Calculated properties

| Formula | Space group | Method | Volume [Å³ per atom] | lab value |
|---|---|---|---|---|
| SnO2 | I-42d | DFT (r2SCAN) | 22.4 | SnO2 (P42/mnm): volume = 11.92 Å³/atom (diffraction) |
| MgFeGe2O6 | C2/c | r2SCAN+U | 11.2 | - |
| KNbS2 | P63/mmc | DFT (r2SCAN) | 20.2 | volume = 19.65 Å³/atom (diffraction) |
| double perovskite Ca2ScNbO6 | - | DFT (r2SCAN) | 12.2 | - |
| Y4SbTe3 | I4/mmm | r2SCAN+rVV10 | 29.1 | - |
| CuS | F-43m | r2SCAN+rVV10 | 17.0 | CuS (P63/mmc): volume = 16.96 Å³/atom (295 K, diffraction) |
| RbAg2I3 | Cmcm | r2SCAN+rVV10 | 37.7 | - |
| Mn2Ga5 | P4/mbm | DFT (r2SCAN) | 14.8 | volume = 15.19 Å³/atom (293 K, diffraction) |
| Mg3FeO6 | P1 | DFT (r2SCAN) | 10.2 | - |
| MnO2 | I4/m | hybrid DFT (HSE06) | 11.1 | volume = 11.43 Å³/atom (diffraction) |
| HfFeSb | Pnma | DFT (r2SCAN) | 18.1 | - |
| LaSnBi | Cmcm | DFT (r2SCAN) | 31.6 | - |